DFT results

r²SCAN gives Cs2LiAlCl6 (No. 225) a volume of 25.7 Å³/atom. r²SCAN gives RhPt2Pd (No. 123) a density of states within about 0.2 eV of the Fermi level of 1.880 states/eV per atom and a mean Fermi velocity of 2.846 10⁵ m/s. revPBE0 predicts that ordered Ge0.5Si0.5C (No. 187) ([1-100] axis strained uniaxially by +1.5%) has a calculated smallest direct gap of 3.073 eV. BEEF-vdW predicts that Mg2HgZnS4 (P-4m2) has a formation energy of -0.98 eV/atom. WC gives Ag2ScInS4 (No. 82) a volume of 23.7 Å³/atom. SevenNet-l3i5 (machine-learned potential) gives Tl2PdHgCl6 (No. 12) a formation energy of -0.79 eV/atom. Experimentally, unstrained V2O5 (Pmmn) has a volume of 12.65 Å³/atom (diffraction). PET-OMat-S+D3(BJ) (machine-learned potential) predicts that V2O5 (No. 2) ([100] axis strained uniaxially by -2%) has a volume of 13.0 Å³/atom. HSE03 predicts that Ta3NbAs4Se4 (Pm) has a volume of 19.1 Å³/atom. HSE12s+SOC predicts that YAuNi (No. 74) (remark: doubtful: it relaxed to a cell whose proportions differ from the given one's by over 8%) has a volume of 18.1 Å³/atom. PBEsol predicts that HfPdCu (I4mm) has a density of states within about 0.2 eV of the Fermi level of 0.397 states/eV per atom, a mean Fermi velocity of 4.937 10⁵ m/s, a shear modulus (Hill average) of 62.12 GPa, a Young's modulus (Hill average) of 165.9 GPa, an elastic constant C11 of 203.6 GPa and an elastic constant C12 of 159.3 GPa. LDA gives HfVSn (No. 139) a density of states within about 0.4 eV of the Fermi level of 0.723 states/eV per atom. HSE06 gives KAg3ZrSe4 (No. 215) a lattice constant a of 6.523 Å, a density of 4.606 g/cm³, a mean distance to the nearest neighbour of 2.664 Å, a shortest distance from Se to its first shell of neighbours of 2.527 Å and a longest distance from Se to its first shell of neighbours of 3.122 Å.